Formula, Symmetry, Case, Theory, Result, observed
CO₇SiY₂, P1̄, -, HSE06 hybrid DFT, calculated band gap Eg 6.88 eV, -
IrOs₂Zr₆, I4/mmm, -, "Meep, on r2SCAN", wire grid polarizer contrast ratio at 365 nm 37.0 dB; 365 nm transmittance as a wire-grid polarizer 65 %, -
BaNi₂P₈, I4/mmm, -, r2SCAN meta-GGA, enthalpy of formation -0.36 eV/atom, -
ZrI2, P63/mmc, start: HSE06, GW (G₀W₀@HSE06), calculated band gap Eg 0.81 eV, "ZrI2 (α (β-MoTe2 type), P21/m): band gap = 0.1 eV (approximate, electrical)"
IrNiO₆PtRh, R3, -, r2SCAN+U, ρ_calc 10.06 g/cm3; formation energy ΔEcp relative to the most competing phases 144 meV per atom, -
Cd₂GaGe₂In₃N₈, P1, temperature: 300, Boltzmann equation in r2SCAN, "average κL (r2SCAN, 300 K) 28.1 W m-1 K-1; r2SCAN BTE phonon thermal conductivity κph in the direction of poorest heat conduction at room temperature 26.41 W m-1 K-1; κL anisotropy (max/min) at room temperature from the r²SCAN phonon BTE 1.11; average frequency-normalised phonon linewidth at room temperature (Boltzmann transport, r2SCAN) 0.51 %; Wigner coherence term as a fraction of the total lattice thermal conductivity at room temperature (r2SCAN, Boltzmann transport) 0.34 %", -
B₂NbTa₂, P4/mbm, -, r2SCAN meta-GGA, K0 264 GPa, -
GeBr2, P21/m, -, r2SCAN+rVV10, mean atomic volume 34.3 Å³ per atom, GeBr2 (P21/c): volume = 30.49 Å³/atom (diffraction)
ScSI, Pmmn, -, r2SCAN+rVV10, net magnetization 0.00 μ_B/atom, -
Ca2LaTaO6, P21, (100) surface, r2SCAN meta-GGA, surface energy γ 1.16 J m⁻², -
Cs₅F₁₀Nb₃O₁₀Ta₂, Pc, -, r2SCAN meta-GGA, shear modulus of elasticity 26 GPa; modulus of elasticity 69 GPa, -
Bi₄CsHf₃Sb, P6/mmm, spin-orbit: if heavy, "the Boltzmann equation for a metal (r2SCAN, scaled by Ziman's formula, with PBEsol's spin-orbit correction)", "Ziman resistivity ρe-ph at T = 77 K (r²SCAN plus SOC correction, if any) 12.81 μΩ·cm", -